DFT results

Formula  Symmetry  System  Theory  Remark  Result  experiment
Mo3 S6 Se2 V1  P-6m2  -  HSE06  -  theoretical largest energy gap near the Fermi level 0.815 eV; theoretical E_gap (HOMO-LUMO) 0.815 eV; maximum local spin moment 1.189 Bohr magnetons  -
Ba3 Cr2 S6  R-3c  Cs on the Ba site, 1 in every 12 substituted  AM05  not the ground state  theoretical largest energy gap near the Fermi level 0.513 eV; theoretical E_gap (HOMO-LUMO) 0.000 eV  -
Hf2 Pt2 S3 Se5  -  two-dimensional (2D) nanosheet  PBEsol  -  theoretical largest energy gap near the Fermi level 0.560 eV; theoretical E_gap (HOMO-LUMO) 0.560 eV  -
Ca2 Mn1 O6 W1  P2_1/c  Nb on the W site, 1 in every 4 substituted  PBE0-1/3  not the ground state; doubtful  theoretical largest energy gap near the Fermi level 3.479 eV  -
Ga2 In1 P3  P2  neutral O at an interstitial site, 24 atoms per supercell  evGW@r2SCAN  -  theoretical largest energy gap near the Fermi level 2.013 eV; theoretical E_gap (HOMO-LUMO) 2.013 eV  -
Be1 Cd2 Mg1 Te4  Cm  neutral missing Te atom (site 1 of 4), 48 atoms per supercell  HSE06  -  theoretical largest energy gap near the Fermi level 2.286 eV; theoretical E_gap (HOMO-LUMO) 2.286 eV  -
P5 Y1  P2_1/m  Sr on the Y site, 1 in every 6 substituted  r2SCAN  -  theoretical largest energy gap near the Fermi level 0.227 eV; theoretical E_gap (HOMO-LUMO) 0.000 eV  -
Ag3NO3Se  R3c  Ge substituting for Se, 1 in 4  HSE06  -  theoretical largest energy gap near the Fermi level 0.868 eV; theoretical E_gap (HOMO-LUMO) 0.634 eV; net spin magnetic moment per cell 2 Bohr magnetons; maximum local spin moment 0.662 Bohr magnetons  -
BaSrMg2Bi4  I4mm  -  HISS  doubtful: the k-points may have missed a band edge, or a crossing of bands  theoretical largest energy gap near the Fermi level 0.232 eV; theoretical E_gap (HOMO-LUMO) 0.232 eV  -
Ca4 Se1 Te3  Pm-3m  neutral Te-on-Se antisite, 32 atoms per supercell  HSE06  -  theoretical largest energy gap near the Fermi level 2.379 eV; theoretical E_gap (HOMO-LUMO) 2.379 eV  -
Li1 Nb1 Te2  P6_3/mmc  Zr on the Nb site, 1 in every 8 substituted  r2SCAN  -  theoretical largest energy gap near the Fermi level 0.476 eV; theoretical E_gap (HOMO-LUMO) 0.000 eV  -
Ca2 O4 Sn1  Pbam  B on the Sn site, 1 in every 4 substituted  PBEsol  -  theoretical largest energy gap near the Fermi level 2.140 eV; theoretical E_gap (HOMO-LUMO) 0.679 eV  undoped Ca2 O4 Sn1 (Pbam): band gap = 5.05 eV
WMo3Se5Te3  Pm  Bi substituting for Te (site 2 of 3), 1 in 6  r2SCAN+D3(BJ)  -  theoretical largest energy gap near the Fermi level 0.789 eV; theoretical E_gap (HOMO-LUMO) 0.000 eV  -
anosovite-type Ta3N5  -  vanadium on the Ta site (site 2 of 2), 1 in every 18 substituted  AM05  -  theoretical largest energy gap near the Fermi level 1.009 eV; theoretical E_gap (HOMO-LUMO) 1.009 eV  -
Al6 As1 N3 P2  Pm  Te on the As site, 1 in every 4 substituted  HSE06  -  theoretical largest energy gap near the Fermi level 0.227 eV; theoretical E_gap (HOMO-LUMO) 0.000 eV  -
N1 Nb1 O2 Sr1  Ima2  Ge on the N site, 1 in every 6 substituted  HSE06  -  theoretical largest energy gap near the Fermi level 0.637 eV; theoretical E_gap (HOMO-LUMO) 0.000 eV  undoped N1 Nb1 O2 Sr1 (alloy, I4/mcm): band gap = 1.9 eV (optical absorption edge)
Ca1 Cl6 Cs1 Mn1  C2  Se on the Cl site (site 1 of 3), 1 in every 18 substituted  GW (G₀W₀@r2SCAN)  doubtful  theoretical largest energy gap near the Fermi level 1.711 eV  -
C4 N3 Na1  P-1  O on the N site (site 1 of 3), 1 in every 18 substituted  HSE06  -  theoretical largest energy gap near the Fermi level 3.451 eV; theoretical E_gap (HOMO-LUMO) 3.451 eV; net spin magnetic moment per cell 1 Bohr magnetons; maximum local spin moment 0.195 Bohr magnetons  -
Lu1 O6 Sc2 Y1  R3  -  r2SCAN+D3(BJ)  -  theoretical largest energy gap near the Fermi level 5.086 eV; theoretical E_gap (HOMO-LUMO) 5.086 eV  -
fergusonite LaNbO4  -  Fe on the Nb site, 1 in every 4 substituted  CAM-B3LYP  doubtful  theoretical largest energy gap near the Fermi level 5.539 eV  undoped LaNbO4 (monoclinic fergusonite, C2/c): band gap = 4.35 eV (powder, UV-vis diffuse reflectance)
In4 Mg1 O8 Zn1  R3m  neutral O interstitial, 28 atoms per supercell  r2SCANh  -  theoretical largest energy gap near the Fermi level 1.832 eV; theoretical E_gap (HOMO-LUMO) 1.832 eV  -
lithium niobate-type MgTiO3  -  Ir on the Ti site, 7.14% Ir-doped  HSE06  -  theoretical largest energy gap near the Fermi level 1.799 eV; theoretical E_gap (HOMO-LUMO) 1.799 eV; net spin magnetic moment per cell 1 Bohr magnetons; maximum local spin moment 0.581 Bohr magnetons  undoped MgTiO3 (geikielite, R-3): band gap = 3.7 eV
Mg8SiGe3  Pm-3m  Bi substituting for Ge, 1 in 6  LAK  -  theoretical largest energy gap near the Fermi level 0.369 eV; theoretical E_gap (HOMO-LUMO) 0.000 eV  -
Rb2SeF4Br2  I4/mmm  -  r2SCAN  -  theoretical largest energy gap near the Fermi level 2.264 eV; theoretical E_gap (HOMO-LUMO) 2.264 eV  -
In2 S3  R-3c  Co on the In site, 1 in every 12 substituted  GW (G₀W₀@r2SCAN)  -  theoretical largest energy gap near the Fermi level 1.443 eV; theoretical E_gap (HOMO-LUMO) 1.443 eV  undoped In2 S3 (beta, tetragonal, I41/amd): band gap = 2.0 eV (single crystal, optical absorption)
theta-Al2O3  C2/m  Cd substituting for Al (4-fold site), 1 in 16  HSE06  doubtful: the cell isn't fully relaxed  theoretical largest energy gap near the Fermi level 4.594 eV; theoretical E_gap (HOMO-LUMO) 1.201 eV; net spin magnetic moment per cell 1 Bohr magnetons; maximum local spin moment 0.684 Bohr magnetons  undoped Al2O3 (θ, C2/m): band gap = 7.4 eV
chalcopyrite-type ZnSnP2  -  Bi on the P site, 25% Bi-doped  DD-RSH-CAM  -  theoretical largest energy gap near the Fermi level 0.659 eV; theoretical E_gap (HOMO-LUMO) 0.659 eV  undoped ZnSnP2 (I-42d): band gap = 1.45 eV (298 K)
TlCu2BiCl6  R-3  Pb substituting for Bi, 1 in 4  HSE06  -  theoretical largest energy gap near the Fermi level 2.814 eV; net spin magnetic moment per cell 1 Bohr magnetons; maximum local spin moment 0.100 Bohr magnetons  -
BaAgF5  P-1  -  r2SCAN+D3(BJ)  -  theoretical largest energy gap near the Fermi level 4.871 eV; theoretical E_gap (HOMO-LUMO) 1.603 eV  -
Ca7 Mg2 N5 S1  P1  pair in the middle configuration  PBEsol  -  theoretical largest energy gap near the Fermi level 0.883 eV; theoretical E_gap (HOMO-LUMO) 0.277 eV  -
F7 K3 Ni2  I4/mmm  neutral missing F atom (site 1 of 3), 24 atoms per supercell  HSE06  not the ground state  theoretical largest energy gap near the Fermi level 2.738 eV; theoretical E_gap (HOMO-LUMO) 1.540 eV; net spin magnetic moment per cell 7 Bohr magnetons; maximum local spin moment 1.806 Bohr magnetons  -
As7 Ga6 In1  Cm  Te on the As site (site 5 of 7), 1 in every 21 substituted  HSE06  -  theoretical largest energy gap near the Fermi level 0.689 eV; theoretical E_gap (HOMO-LUMO) 0.000 eV  -